Simulation summary

Within DFT-PBE, α-silicon nitride (-0.75% (0001) biaxial strain) is found to have a volume of 10.6 Å³/atom. Experimentally, unstrained Si3N4 (P31c) has a volume of 10.49 Å³/atom (diffraction). ordered Mg0.125Zn0.875O [#6] was studied in DFT-PBEsol, where its volume equals 11.9 Å³/atom. Co7Mn [#123] was studied in MEAM (force field), where its volume equals 11.1 Å³/atom. CoNi4Si10 [#166] (-1.5% uniaxial strain parallel to [0001]) was studied in SevenNet-0 (machine-learned potential), where its volume equals 13.2 Å³/atom. B2CoFe2Pd [#28] was studied in DFT-PBEsol, where its volume equals 9.4 Å³/atom. Within PET-MAD-S 1.6+D3(BJ) (machine-learned potential), Al2LuO6Y [#155] (+1% (0001) biaxial strain) is found to have a volume of 10.0 Å³/atom. C4PtSnTa4 [#156] was studied in DFT-PBEsol, where its volume equals 15.6 Å³/atom. Al5Ta [#167] was studied in DFT-PBE, where its volume equals 16.3 Å³/atom. O5TiW [#31] (pressurized to 10 GPa) was studied in PET-MAD-S 1.6 (machine-learned potential), where its volume equals 12.4 Å³/atom. Within PET-OMat-S (machine-learned potential), Fe3Ni2 [#123] is found to have a volume of 11.3 Å³/atom. Within DFT-PBEsol, B2 CaHg is found to have a volume of 25.8 Å³/atom. B11 CuTi was studied in DFT-r2SCAN, where its volume equals 14.1 Å³/atom. As measured, it has a volume of 14.22 Å³/atom (diffraction). Within DFT-PBE, CMo3N3Ti [#156] (-1.5% (11-20) biaxial strain) is found to have a volume of 10.0 Å³/atom. Ge2Lu [#65] (-1% (100) biaxial strain) was studied in rev-vdW-DF2 (remark: doubtful: the cell isn't fully relaxed), where its volume equals 20.0 Å³/atom. ordered HgS0.5Se0.5 [#8] (+1.6% (010) biaxial strain) was studied in PET-OMAD-S (machine-learned potential), where its volume equals 27.4 Å³/atom. Within PBE+U, C4FeGd2 [#72] is found to have a volume of 13.4 Å³/atom. Within PET-OMat-S (machine-learned potential), AsGa3PSb [#156] is found to have a volume of 24.8 Å³/atom. zinc metavanadate (ZnV2O6) [#5] (+1% uniaxial strain parallel to [001]) was studied in PET-OMat-S (machine-learned potential), where its volume equals 14.6 Å³/atom. Experimentally, unstrained ZnV2O6 (C2) has a volume of 11.07 Å³/atom (diffraction). palladium metaarsenate (PdAs2O6) [#162] was studied in DFT-PBE, where its volume equals 11.0 Å³/atom. Within PET-OMAD-S (machine-learned potential), Ca2In [#62] (-2% (001) biaxial strain) is found to have a volume of 29.8 Å³/atom. In experiments on unstrained Ca2In (Pnma), the volume is 32.53 Å³/atom (diffraction). Within DFT (LDA), CuS3Sc2Se [#187] is found to have a volume of 20.1 Å³/atom. Within rigid-ion Morse (force field), Mg5O6Zn [#65] (pressurized to 8 GPa) is found to have a volume of 9.1 Å³/atom. Within SevenNet-0 (machine-learned potential), Sc2CuS4 [I4/mmm] is found to have a volume of 18.8 Å³/atom. ordered In0.75Ga0.25N [#6] was studied in MACE-MPA-0 (machine-learned potential), where its volume equals 14.9 Å³/atom. Ag3In [#164] (-2.4% (0001) biaxial strain) was studied in DFT-r2SCAN, where its volume equals 18.4 Å³/atom. When unstrained Ag3In (Pm-3m) is measured, the volume is 17.79 Å³/atom (diffraction). Within SCAN, zinc blende aluminum antimonide (+2% (001) biaxial strain) is found to have a volume of 30.0 Å³/atom. Measurements on unstrained AlSb (F-43m) find a volume of 28.86 Å³/atom (diffraction). silicon carbide (SiC) [#166] (+0.8% uniaxial strain parallel to [11-20]) was studied in GFN1-xTB (tight binding), where its volume equals 11.7 Å³/atom. Measurements on unstrained SiC (R3m) find a volume of 10.33 Å³/atom (diffraction). Within DFT-PBE, F12LiNaSb2 [#166] (+0.8% (10-10) biaxial strain) is found to have a volume of 17.4 Å³/atom. Within DFT-PBE, Au2CuInSn2 [#71] is found to have a volume of 21.1 Å³/atom. Within DFT-PBE, GaH9Y2 [#164] is found to have a volume of 15.8 Å³/atom. gray tin (tin) was studied in DFT-PBEsol, where its volume equals 34.7 Å³/atom. Measurements on it find a volume of 34.19 Å³/atom (diffraction). Within DFT-PBEsol, Bi2Pt8Te [#123] (pressurized to 1.5 GPa) is found to have a volume of 17.9 Å³/atom.